PbBi (P21/m)
functional: PBEsol
cell volume per atom: 31 Å^3/atom

Al2 As1 In2 Sb3 (Amm2)
functional: PBEsol
cell volume per atom: 30 Å^3/atom

B2 AuMg (Pm-3m)
functional: PBEsol
cell volume per atom: 17 Å^3/atom
experiment: volume 17.48 Å³/atom (diffraction)

Al1 B1 N2 (P-4m2)
functional: MACE-MPA-0 (machine-learned potential)
cell volume per atom: 8 Å^3/atom

Hf2 O8 Si1 Sn1 (P-1)
functional: PBE
cell volume per atom: 11 Å^3/atom

B8 Nb2 Ti1 Zr1 (Cmmm)
functional: r²SCAN
cell volume per atom: 9 Å^3/atom

Fe1 Ge1 Hf1 (P-62m)
functional: PBEsol
cell volume per atom: 15 Å^3/atom

zinc-blende copper(I) chloride (F-43m)
functional: r²SCAN
cell volume per atom: 19 Å^3/atom
experiment: volume 19.90 Å³/atom (diffraction)

Ga7AlSb2PAs5 (Pm)
functional: PBEsol
cell volume per atom: 24 Å^3/atom

Al5GaSb6 (Cm)
functional: PET-OMat-S (machine-learned potential)
cell volume per atom: 30 Å^3/atom

InGaN2 (Pmc21)
functional: SevenNet-0 (machine-learned potential)
cell volume per atom: 14 Å^3/atom

Al5P3Sb2 (C2)
functional: MACE-MPA-0 (machine-learned potential)
cell volume per atom: 24 Å^3/atom